DFT results

Within HSE06, Sr7Sn(BO3)6 [R-3] is found to have a calculated band gap Eg of 5.70 eV.
Within r2SCAN+rVV10, trigonal CsLiTeI6 [P312] is found to have a calculated band gap Eg of 2.25 eV.
antiperovskite Sr3SnO [Pm-3m] was studied in r2SCAN+rVV10, where its calculated band gap Eg equals 0.00 eV.
Within HSE06, Sn2TeSe6 [C2/m] is found to have a calculated band gap Eg of 0.59 eV.
triclinic C12H14O2 [P-1] was studied in HSE06, where its calculated band gap Eg equals 3.16 eV.
Within r2SCAN+U, Cd4CrPaO8 [R3m] is found to have a calculated band gap Eg of 1.26 eV.
Within r2SCAN, tetragonal Ca4RhPd3 [P4/mmm] is found to have a calculated band gap Eg of 0.00 eV.
Within r2SCAN+rVV10, hexagonal Sr2Au2BiAs [P-6m2] is found to have a calculated band gap Eg of 0.00 eV.
Within HSE06, Ni5Pt7 [Pm] is found to have a calculated band gap Eg of 0.00 eV.
tetragonal Cs2AgCu2F7 [I4/mmm] was studied in r2SCAN, where its calculated band gap Eg equals 0.00 eV.
tetragonal MgFePd2 [P4/mmm] was studied in HSE06, where its calculated band gap Eg equals 0.00 eV.
hexagonal ZrS [P63/mmc] was studied in r2SCAN, where its calculated band gap Eg equals 0.00 eV. Experiment gives ZrS (NaCl type, Fm-3m) a band gap of 0 eV (a metal, no gap).
monoclinic NiPt5 [C2/m] was studied in HSE06, where its calculated band gap Eg equals 0.00 eV.
Within r2SCAN, Na4CdGe2Se6 [C2] is found to have a calculated band gap Eg of 2.33 eV.
Within HSE06, triclinic C12H14N2O4Zn [P-1] is found to have a calculated band gap Eg of 2.57 eV.
trigonal CdCl2 [P-3m1] was studied in HSE06, where its calculated band gap Eg equals 5.00 eV. Measurements on CdCl2 (R-3m) find a band gap of 6.4 eV (single crystal, near-normal-incidence reflectance).